First-principles data

- HgVO3 (Pnma): r2SCAN+U mean atomic volume 11.1 Å³ per atom
- CoIr2(10-10) surface (P63/mmc): LDA work function φ 5.61 eV
- NaCu6O8 (Fm-3m): r2SCAN+U density ρ 4.77 g/cm3, energy above the convex hull of competing phases 127 meV/atom, electronic density of states at the Fermi level N(EF) 0.19 per eV per atom
- ordered HfSb0.5As0.5 (P63/mmc): r²SCAN density ρ 10.62 g/cm3, energy above the convex hull of competing phases -33 meV/atom, cohesive energy (E_coh) 5.46 eV atom⁻¹, electronic density of states at the Fermi level N(EF) 0.23 per eV per atom
- Li3FeN2(010) surface (Ibam): r²SCAN (remark: may be polar) specific surface energy 1.42 J/m²
- TaW7 (Im-3m): r2SCAN+rVV10 E_form -0.06 eV atom⁻¹
- InCl(114) surface (I-42m): r2SCAN+rVV10 specific surface energy 0.23 J/m²
- Ca3Mo2Si3O12 (Ia-3d), hydrogen at an interstitial site: r2SCAN+U binding energy of a single interstitial H atom -1.63 eV, effective volume of one added hydrogen atom 2.2 Å³, M_tot(host cell + one H atom) − M_tot(host cell) 1 Bohr magnetons
- Ni2Ga2Al (P-3m1): PBEsol shear modulus 79 GPa, elastic modulus (E) 199 GPa
- Mn7SiSb2 (I4mm): r²SCAN maximum magnetic moment on an individual atom 4.15 Bohr magnetons, saturation magnetic polarisation Js 0.18 T, spin polarization ratio at the Fermi energy (absolute value) 51 %, energy advantage of parallel spin alignment over the best alternative arrangement -134 meV per magnetic atom
- YCuTh2O5S (P4/nmm): the study of doping limits (r2SCAN, against HSE06's band edges) p-type doping limit above the VBM 0.40 eV
- DyTm2Ru2GaGe2 (Cmcm): r²SCAN mean atomic volume 19.7 Å³ per atom
- YAlB2O6 (C2/c): an estimate of Ce³⁺'s light (r2SCAN+U ΔSCF and a learned potential's force constants, scaled to measurement) estimated photon energy of 5d → 4f emission from trivalent cerium 3.62 eV
- NaLi5Mo2Te3Se4 (P312): HSE06 computed direct gap Eg^dir 0.67 eV
- Mo6AsTe6Br (R-3): r2SCAN+rVV10 density ρ 7.11 g/cm3, energy above the convex hull of competing phases 89 meV/atom, cohesive energy (E_coh) 4.23 eV atom⁻¹, electronic density of states at the Fermi level N(EF) 0.72 per eV per atom
- Ba8Pd2Au3 (C2/m): r2SCAN+rVV10 Wulff shape elongation 1.06, Wulff shape flatness 1.29, area fraction of the dominant facet family in the Wulff shape 26 %, Wulff-shape surface energy Σγ_hkl A_hkl/ΣA_hkl 0.46 J/m², energy of formation for a particle 5 nanometres in size -0.356 eV atom⁻¹, sphericity of the Wulff shape 0.90
- La3RuSbSiO2Br (P4/nmm): r²SCAN E_form -2.34 eV atom⁻¹
- Sm3SbO7 (Cmcm): r²SCAN K0 165 GPa
- Sc2Mn3Al9 (Cmcm), double counting: fixed, kelvin: 600: r2SCAN+DMFT at 600 K with a fixed double counting, paramagnetic gap in the paramagnetic DMFT spectral function 0.0 eV, maximum instantaneous local moment along a single axis (DMFT) 2.50 Bohr magnetons
- PtTi5O12 (P21212): r²SCAN E_form -2.85 eV atom⁻¹
- Ta8Nb8InSe6S (Cm): r2SCAN+rVV10 density ρ 10.54 g/cm3, energy above the convex hull of competing phases 22 meV/atom, cohesive energy (E_coh) 6.51 eV atom⁻¹, electronic density of states at the Fermi level N(EF) 0.43 per eV per atom
- AlGeTe (R-3m): r2SCAN+rVV10 E_form -0.33 eV atom⁻¹
- LiMnPO4 (Imma): r2SCAN+U mean atomic volume 9.6 Å³ per atom; vs lab value: LiMnPO4 (Pnma): volume = 10.81 Å³/atom (diffraction)
- CaTe (P63/mmc): r²SCAN mean atomic volume 39.9 Å³ per atom; vs lab value: CaTe (Fm-3m): volume = 31.93 Å³/atom (diffraction)
- Na2Ba2(O2)3 (C2/m): derived from HSE06, and from the study of self-trapping (r2SCAN, with the carrier's self-interaction removed), with any spin-orbit correction computed conduction band minimum relative to the small hole polaron level, with any spin-orbit correction to Eg 1.82 eV
- Ca2MnVO6 (P21/c): HSE06 computed band gap 1.46 eV
- HfBi (P4/nmm): optB86b-vdW mean atomic volume 25.6 Å³ per atom
- Zr6AlN (R-3): r²SCAN mean atomic volume 20.0 Å³ per atom
- Mg3Si2Se6 (P-31c): r2SCAN+rVV10 magnetization M 0.00 μB per atom
- K12Zn6OTe11 (Cm): r2SCAN+rVV10 magnetization M 0.00 μB per atom
- K3Sr16Sm5As2S22 (Cm): r2SCAN+rVV10 (remark: 4f levels left out) computed band gap 1.73 eV
- AlSbO4 (P-421m): the study of doping limits (r2SCAN, against HSE06's band edges) n-type pinning energy below the CBM 0.23 eV